First-principles data

With an optimally tuned hybrid with spin-orbit coupling, we obtain for AsTeSe2 (No. 1) a calculated E_gap of 1.04 eV.

As measured, GaN (P63mc) has a band gap of 3.5 eV (wurtzite). With r²SCAN, we obtain for wurtzite GaN (No. 186) a calculated E_gap of 2.35 eV.

Calculations on Hf4C2N (No. 12) with r²SCAN yield a calculated E_gap of 0.00 eV.

With r²SCAN, we obtain for ThPt3B (No. 99) a calculated E_gap of 0.00 eV.

Calculations on CaPdP2O7 (Imma) with HSE06 yield a calculated E_gap of 2.37 eV.

With HSE06, we obtain for CsAl(SeO4)2 (P-3) a calculated E_gap of 5.88 eV.

Measurements on CdGa2S4 (I-4) find a band gap of 3.44 eV. With HSE06, we obtain for defect chalcopyrite CdGa2S4 a calculated E_gap of 3.26 eV.

With HSE06, we obtain for LiBiSi2O6 (No. 15) a calculated E_gap of 5.12 eV.

With HSE06, we obtain for α-CoSO4 a calculated E_gap of 4.85 eV.

With GW (G₀W₀@HSE06), we obtain for La2SeF4 (R-3m) (start: HSE06) a calculated E_gap of 5.71 eV.

Calculations on K6Ti2O7 (P21/c) with HSE06 yield a calculated E_gap of 5.03 eV.

Measurements on YTaO4 (C2/c) find a band gap of 5.0 eV (transmittance). With HSE06, we obtain for M-YTaO4 (C2/c) a calculated E_gap of 5.74 eV.